Computed values

tetragonal BiIO | r2SCAN+rVV10 | exfoliation energy 17.1 meV/Å²
AsBiO6Sb2 (P21, no. 4) | r2SCAN+rVV10 | bulk modulus 34 GPa
In2Sr (Imma, no. 74) | r2SCAN | resistivity at 300 K 41.1 μΩ cm
CsI3Tl (Cmcm, no. 63) | r2SCAN+rVV10 | least plasma energy over polarisations 1.17 eV | share of sunlight that a flat surface absorbs 79 % | plasmonic quality −ε1/ε2 at 633 nm 0.00 | reflectance at 633 nm 24 %
Bi2I2Mg (R-3m, no. 166) | r2SCAN | volume 39.3 Å³/atom
Li4Na5S12Ta3 (Pmn21, no. 31) | r2SCAN (remark: without LO-TO splitting) | highest zone-center phonon 452 cm-1
Li3TiS3Br (Amm2) | r2SCAN+rVV10 | volume 17.1 Å³/atom
O8SiZr3 (I-42m, no. 121) | r2SCAN (remark: without LO-TO splitting) | highest zone-center phonon 847 cm-1
TlSe-type InGaTe2 (I4/mcm) | r2SCAN+rVV10 | magnetic moment 0.00 μB/atom
Al6F2H2Li5 (P-3m1, no. 164) | r2SCAN+rVV10 | magnetic moment 0.00 μB/atom
alpha-BiBr | HSE06 | calculated least direct gap 1.08 eV [experiment: band gap = 0.26 eV (4.2 K, scanning tunnelling spectroscopy away from step edges)]
HRhTa3 (P42/mmc, no. 131) | r2SCAN+rVV10 | formation energy -0.27 eV/atom
BeAs2O6 (P-31m) | r2SCAN | electronic permittivity by r2SCAN 3.87
C2Na2O4 (Fddd, no. 70) | r2SCAN | volume 12.0 Å³/atom [experiment: C2Na2O4 (P21/c): volume = 11.71 Å³/atom (140 K, diffraction)]
Br4I2Zr3 (Cm, no. 8) | rev-vdW-DF2 | volume 27.0 Å³/atom
AgI4Sb (P2/m, no. 10) | r2SCAN+rVV10 | density-of-states mass of the electrons 0.41 mₑ | electron mass in the lightest direction 0.21 mₑ | electron mass in the heaviest direction 0.75 mₑ | electrons' distance to the next band at their edge 0.81 eV | density-of-states mass of the holes 2.89 mₑ | hole mass in the lightest direction 0.77 mₑ
AgS2Sc (R-3m, no. 166) | r2SCAN | electronic permittivity 7.93 | lowest optical vibration 41 cm⁻¹ | highest vibration at Γ, with the longitudinal shift 361 cm⁻¹ | frequency of Ag in step with its own copies 52 cm⁻¹
MgPdH (P4/mmm) | r2SCAN | magnetic moment 0.00 μB/atom
YHfTaO6 (C2/c) | an optimally tuned hybrid with spin-orbit coupling | calculated band gap 5.48 eV
defect chalcopyrite CdGa2S4 | r2SCAN+rVV10 | volume 22.4 Å³/atom [experiment: volume = 22.37 Å³/atom (diffraction)]
AsLaTe (Pnma, no. 62) | a symmetry test for polarity (on r2SCAN+rVV10's structure) | ideal switching field 0.0 MV/cm
CaNNbO2 (Cc, no. 9) | HSE06 | calculated least direct gap 3.38 eV
InTi4N3 (R-3m) | r2SCAN, from the Fermi surface | mean plasma frequency 2.12 eV
KMn2SbSe (Cmcm) | r2SCAN+rVV10, averaged at 300 K | mean hole mass 1.35 mₑ
LiO2Tl (R-3m, no. 166) | r2SCAN | magnetic moment 0.00 μB/atom
H3LiNi (Cmcm, no. 63) | r2SCAN | formation energy -0.21 eV/atom
LuAl (Cmcm) | r2SCAN+rVV10 | magnetic moment 0.17 μB/atom
BaNaSb (P-62m, no. 189) | r2SCAN+rVV10 | electron effective mass 0.37 m_e
BaBi2Pd2 (P4/nmm, no. 129) | r2SCAN+rVV10 | width of the hyperbolic range of photon energy 0.00 eV | chroma C* 20 | lightness L* 68 | redness a* 20 | yellowness b* 5 | least plasma energy over polarisations 1.79 eV
AlSi5TcW2 (P4/nmm, no. 129) | r2SCAN | magnetic moment 0.00 μB/atom
half-Heusler BiLaPd | r2SCAN | calculated band gap 0.37 eV [experiment: band gap = 0.05 eV (polycrystal, Arrhenius slope of high-temperature resistivity)]
P2Pt (C2/c, no. 15) | r2SCAN | formation energy -0.68 eV/atom